Computed values

L12 Fe3Ga (Pm-3m), -0.75% uniaxial strain along [111] | r2SCAN+rVV10 | volume per atom: 11.9 Å³ per atom [lab value: unstrained Fe3Ga (Pm-3m): volume = 12.67 Å³/atom (diffraction)]
Cr3Rh4 (I4/mmm), -3% biaxial strain in the (001) plane | PET-OMat-S (machine-learned potential) | volume per atom: 12.7 Å³ per atom
CsCr5Te8 (C2/m), at 0.5 gigapascals | PET-OMat-S (machine-learned potential) | volume per atom: 27.6 Å³ per atom
C16H11BrO (P1) | r2SCAN+D3(BJ) | volume per atom: 10.2 Å³ per atom
Ag3GeS4 (Pmn21) | PET-MAD-S 1.6 (machine-learned potential) | volume per atom: 22.4 Å³ per atom
Ta2OsIr2NiZn2 (P-4m2) | DFT (PBEsol) | volume per atom: 14.3 Å³ per atom
SnPdTe3Se (P3m1) | MACE-MPA-0 (machine-learned potential) | volume per atom: 26.7 Å³ per atom
Y6NbSe12 (R-3), (0001) in-plane biaxial strain of -3% | MACE-MPA-0 (machine-learned potential) | volume per atom: 26.2 Å³ per atom
Sc2Rh4ZnAl (R-3m) | DFT (r2SCAN) | volume per atom: 14.8 Å³ per atom
Co2Pd2Ni3 (Cm) | EAM (force field) | volume per atom: 12.3 Å³ per atom
CsGaCl3 (Pm-3m) | DFT (LDA) | volume per atom: 25.4 Å³ per atom
Ni2GeS4 (Fd-3m), +3% biaxial strain in the (001) plane | hybrid DFT (HSE06) (remark: doubtful: the cells may differ in a second way, such as a distortion that only some of them made, so their differences needn't come from the stated change) | volume per atom: 16.4 Å³ per atom
CN (Pnnm), at 16 gigapascals | PET-OMAD-S+D3(BJ) (machine-learned potential) | volume per atom: 5.8 Å³ per atom
GaAlPAs (Pmm2), +0.75% biaxial strain in the (100) plane | DFT (PBEsol) | volume per atom: 21.7 Å³ per atom
Ta5Ag (C2/m) | DFT (PBEsol) | volume per atom: 17.6 Å³ per atom
TiMo5Ge2 (P-4m2) | SevenNet-0 (machine-learned potential) | volume per atom: 15.3 Å³ per atom
LaY5As6 (C2/m), (010) in-plane biaxial strain of -2% | DFT (r2SCAN) | volume per atom: 24.8 Å³ per atom
Ga3SiCP2N (Pm) | DFT (r2SCAN) | volume per atom: 15.0 Å³ per atom
LiCdBN2 (I-4m2) | PET-OMAD-S (machine-learned potential) | volume per atom: 14.6 Å³ per atom
SiC (P3m1), +2% biaxial strain in the (11-20) plane | DFT (PBEsol) | volume per atom: 10.7 Å³ per atom [lab value: unstrained SiC (27-layer polytype, R3m): volume = 10.34 Å³/atom (diffraction)]
ordered GaAs0.75P0.25 (P-43m) | hybrid DFT (HSE06) | volume per atom: 22.2 Å³ per atom
elpasolite Cs2NaInF6 | LDA+U | volume per atom: 16.2 Å³ per atom [lab value: volume = 17.65 Å³/atom (diffraction)]
Hg2SiGe2 (Cm) | DFT (PBEsol) | volume per atom: 23.4 Å³ per atom
Cd4SnS5 (R-3m) | PET-OMat-S (machine-learned potential) | volume per atom: 21.7 Å³ per atom
Ni5Ge (C2/m) | DFT (r2SCAN) | volume per atom: 10.9 Å³ per atom
ordered Mg0.25Zn0.75Se (Cc) | hybrid DFT (HSE06) | volume per atom: 24.0 Å³ per atom
CrVZrN3 (P3m1) | DFT (r2SCAN) (remark: doubtful) | volume per atom: 10.1 Å³ per atom
Eu3Bi2 (R-3c) | DFT (PBEsol) | volume per atom: 41.0 Å³ per atom
IrSF (P3m1) | r2SCAN+D3(BJ) | volume per atom: 15.3 Å³ per atom
B2 YSb | PET-OMat-S (machine-learned potential) | volume per atom: 27.5 Å³ per atom [lab value: YSb (Fm-3m): volume = 29.28 Å³/atom (diffraction)]
BaRu2SbP (I4mm) | DFT (r2SCAN) | volume per atom: 22.5 Å³ per atom
Ca4Ni4Pb (C2/m) | DFT (PBEsol) | volume per atom: 21.0 Å³ per atom